DFT results

At the DFT-PBE level, a Va_Al× center in wurtzite AlP (supercell size: 48 atoms, chemical potential limit: P-rich) (remark: doubtful: it includes the strain energy of another functional's geometry) shows a defect formation energy of 3.76 eV.
Experimentally, Ta2MgO6 (P42/mnm) has a band gap of 4.28 eV (absorption edge in optical transmission). At the HSE06@PBE level, Ta₂MgO₆ (Pmn2₁, No. 31) shows a computed VBM–CBM gap of 5.06 eV.
According to DFT-PBEsol, Cr₃LiO₈ (Pnnm, No. 58) (remark: not the ground state) has a highest spin moment of any atom of 2.082 Bohr magnetons.
According to DFT-PBEsol, GaSc₂N₃(101̄0) (P3̄m1, No. 164) (10.8 Å thick) has an E_surf of 2.85 J/m².
According to PBE+D3(BJ), TiSbSe₂Te₂ (Pm, No. 6) has an E_f of -0.48 eV atom⁻¹.
According to DFT-PBE, Ru₃LaC₂ (P6/mmm, No. 191) has a mean atomic volume of 13.0 Å³/atom.
At the SevenNet-0 (machine-learned potential) level, ordered BiTa₀.₅Nb₀.₅O₄ (Pm, No. 6) shows a mean atomic volume of 14.8 Å³/atom.
At the DFT-r2SCAN level, Zr₂HfCN₂(101̄0) (P3̄m1, No. 164) (8.4 Å thick) shows a vacuum work function of 3.63 eV.
At the DFT-PBEsol level, B₃N₂P (Cm, No. 8) shows a lattice parameter a of 10.18 Å, a b-axis lattice constant of 2.761 Å and a unit-cell parameter c of 6.764 Å.
At the DFT-PBEsol level, the (010) surface of Ga3PAsSb (Imm2) (8.1 Å film) shows an EA of 4.08 eV.
At the PBE+U level, Fe₂O₃(0001) (R3̄c, No. 167) (8.8 Å thick) shows a net spin moment of 1.80 μB per atom.
According to DFT-r2SCAN, a Va_Al× center in AlLaO₃ (I4/mcm, No. 140) (40-atom supercell, referenced to the pure elements) has a defect formation energy of 13.29 eV.
According to DFT (LDA), a Va_Zn× center (site 6 of 6) in ordered ZnS₀.₅Se₀.₅ (P3m1, No. 156) (periodic cell with 36 atoms) (remark: doubtful) has a M_tot per cell of 0.407 Bohr magnetons and a highest spin moment of any atom of 0.077 Bohr magnetons.
According to DFT-PBEsol, NiFeMn(112̄0) (P3m1, No. 156) (4.9 Å thick) (remark: doubtful) has an E_surf of 3.24 J/m².
According to SevenNet-0 (machine-learned potential), Nb₂TaC₃(001) (Immm, No. 71) (9.5 Å thick) has an E_surf of 2.75 J/m².
According to rev-vdW-DF2, an atomically thin sheet of 1T-HfS₂ (3 monolayers) has a cleavage energy of 0.36 J/m².
Measurements on SiP2 (Pa-3) find a = 5.681 Å (diffraction). At the DFT-PBEsol level, pyrite-type SiP₂ (Pa3̄, No. 205) shows a lattice parameter a of 5.692 Å.
At the PET-OMAD-S (machine-learned potential) level, ordered Mo₀.₅W₀.₅O₃ (Amm2, No. 38) shows a bulk modulus B0 of 136 GPa.
At the DFT-r2SCAN level, MoVN₂(101̄0) (P3̄m1, No. 164) (4.8 Å thick) shows an average nearest-neighbor distance of 2.021 Å, a slab thickness between the outermost nuclei of 3.692 Å and a closest atom–atom distance of 1.969 Å.
According to AM05, Cu substituting for Pd in Pd2Si (Fm-3m) (1 in 16) (remark: doubtful: it includes the strain energy of another functional's geometry) has an energy of substitution of 1.31 eV.
According to DFT-PBE, an Alᵢ× center in w-AlN (periodic cell with 48 atoms) has a M_tot per cell of 1 Bohr magnetons and a highest spin moment of any atom of 0.035 Bohr magnetons.
According to MACE-MPA-0 (machine-learned potential), AlGaO₃ (R3̄, No. 148) has a mean atomic volume of 9.3 Å³/atom.
According to PBE+D3(BJ), an atomically thin sheet of ordered In₀.₅Ga₀.₅S (P6₃mc, No. 186) (1-layer) (remark: doubtful) has an E_vac − E_VBM of 6.55 eV.
According to DFT-PBEsol, ordered Hf₀.₅Ti₀.₅O₂(001) (C2/m, No. 12) (14.5 Å thick) has an E_surf of 0.94 J/m².
According to rSCAN, Mg₃SSe₂(112̄0) (P3m1, No. 156) (8.3 Å thick) (remark: doubtful: it includes the strain energy of another functional's geometry) has an E_surf of 0.55 J/m².
According to DFT-PBE, a Bi_Pb center in A15 PbNb₃ (on 1 of 8 sublattice sites) has a lattice parameter a of 5.368 Å, an average bond length at the dopant site (12 nearest neighbors) of 3.003 Å and an atomic volume change ΔΩ/Ω0 of 0.058 %.
Measurements on Ni (Fm-3m) find a mean surface energy of 1.94 J/m² (at melting point, in vacuum, zero creep). According to DFT (LDA), hexagonal close-packed Ni(0001) (16.1 Å thick) has an E_surf of 2.41 J/m².
According to DFT-PBEsol, SnGeSi6O16 (Immm) has a mean atomic volume of 8.6 Å³/atom.
According to optB88-vdW, a sheet of Bi2SSeTe (R3m) (1 layer) (remark: doubtful: it includes the strain energy of another functional's geometry) has an E_f of -0.35 eV atom⁻¹.
According to PET-OMat-S (machine-learned potential), a Br_Se center (site 1 of 2) in ordered GeS₀.₅Se₁.₅ (C2, No. 5) (+2% biaxial strain in the (100) plane ({001} in the parent tetragonal cell), 1/18 doping) has an energy of substitution of 0.08 eV.
According to DFT-PBEsol, Sn₂MgO₅(001) (Cmcm, No. 63) (15.3 Å thick) has an E_vac − E_VBM of 6.54 eV.
At the PBE+D3(BJ) level, ScSbTe3 (P2/m) shows a density ρ of 6.036 g/cm^3, an average nearest-neighbor distance of 2.913 Å, a lattice parameter a of 7.255 Å, a b-axis lattice constant of 4.140 Å, a unit-cell parameter c of 10.37 Å and an interaxial angle β in the conventional cell of 103.9 deg.